| Compound | Space group | System | measured | Functional | Remark | Theoretical band gap [eV] |
|---|---|---|---|---|---|---|
| ZrRhAg₂ | I4/mmm, tetragonal | - | - | BEEF-vdW | - | 0.00 |
| BaCuZnGa₂ | I4̄m2, tetragonal | - | - | hybrid DFT (HSE06) | - | 0.00 |
| hexagonal delafossite YCuO₂ | - | shear strain of +2.4% between the [112̄0] and [11̄00] directions | unstrained YCuO2 (phase not stated): optical gap = 3.5 eV | DD-r2SCANH+SOC | - | 4.50 |
| Ga₂TeSe | R3m, rhombohedral | - | GaTe0.5Se0.5 (alloy, monoclinic, C2/m): band gap = 1.8 eV (nanostructure, photoluminescence) | HSE03 | - | 1.19 |
| WRu₂Zn | Fm3̄m, cubic | at p = 7.5 GPa | - | DFT (PBEsol) | - | 0.00 |
| WO₂ | C2/c, monoclinic | - | - | DFT-LDA | - | 0.00 |
| SrAlO3 | Pm-3m | - | - | hybrid DFT (HSE06) | - | 0.00 |
| Sc2CdIn | Fm-3m | - | - | HISS | - | 0.00 |
| Sr₂GaAuN | P4/mmm, tetragonal | - | - | SCAN+rVV10 | - | 0.00 |
| CdAt₂ | I4̄2d, tetragonal | - | - | DFT (PBEsol) | - | 1.34 |
| LaAu₂ZnGa | F222, orthorhombic | - | - | mBEEF | - | 0.00 |
| Y₂InCu₃ | P4mm, tetragonal | constrained to the Y₂AgCu₃ lattice | - | DFT (PBEsol) | - | 0.00 |
| Ag2TeI4 | I4/m | -1.6% biaxial strain in the (100) plane | - | DFT (PBEsol) | - | 1.36 |
| Cs3Rb2CuSb2 | R-3m | +4.5% shear strain between [0001] and [11-20] | - | hybrid DFT (HSE06) | - | 1.59 |
| Nb2MoO8 | P1 | +2.4% biaxial strain in the (001) plane | - | hybrid DFT (HSE06) | - | 3.58 |
| Ga₂AlPSb₂ | P3m1, trigonal | -1% biaxial strain parallel to (101̄0) | - | HISS | doubtful | 0.40 |
| MgCd₄S₅ | R3m, rhombohedral | -1.2% biaxial strain parallel to (112̄0) | - | hybrid DFT (HSE06) | - | 2.35 |
| Sn2Pb3GeTe6 | P1 | - | - | HSEsol | - | 0.65 |
| Ti4Pt4SnSi3 | P-43m | - | - | TM | - | 0.96 |
| TaWMoAs₃ | R3, rhombohedral | constrained to the TaWMoP₃ lattice | - | hybrid DFT (HSE06) | - | 0.00 |
| AtI3 | Cmc21 | - | - | DD-r2SCANH | - | 0.84 |
| Sn₇Si | P4̄3m, cubic | - | - | DFT (r2SCAN) | - | 0.00 |
| Ba₃La₃YO₉ | R3, rhombohedral | - | - | r2SCAN+D3(BJ) | - | 3.44 |
| MgCdSSe | Pmm2, orthorhombic | (010) biaxial strain, ε_∥ = +1.6%, ε_⊥ = 0 | - | DD-RSH-CAM | - | 3.05 |
| hexagonal GaTe | P63/mmc | +3.6% shear strain between [11-20] and [1-100] | GaTe (P63/mmc): smallest direct gap = 1.45 eV (film, optical transmission) | HSE06+D3(BJ) | - | 0.45 |
| LiMgPtSb | F4̄3m, cubic | - | - | hybrid DFT (HSE06) | - | 0.00 |
| Ba₂AlSi₃ | Imm2, orthorhombic | - | - | HISS | - | 0.00 |
| SrTaN₂ | R3̄m, rhombohedral | constrained to the CaTaN₂ lattice | - | PBEsol+SOC | - | 0.00 |
| TlGaSSe | C2/m, monoclinic | under uniaxial strain of -3% in the [100] direction | - | rVV10 | doubtful: the gap is so narrow that the bands may be crossed or inverted | 0.02 |
| PbZn₄Se₂Te₃ | R3m, rhombohedral | constrained to the CdZn₄Se₂Te₃ lattice | - | RS-DDH+SOC | - | 1.39 |
| In3Ga3Sb2P4 | Cm | +1.6% biaxial strain in the (001) plane, other dimensions held | - | DFT (PBEsol) | - | 0.00 |
| InGa₃O₆ | R3̄, rhombohedral | - | (In0.25Ga0.75)2O3 (alloy): band gap = 4.55 eV (film) | hybrid DFT (HSE06) | - | 3.93 |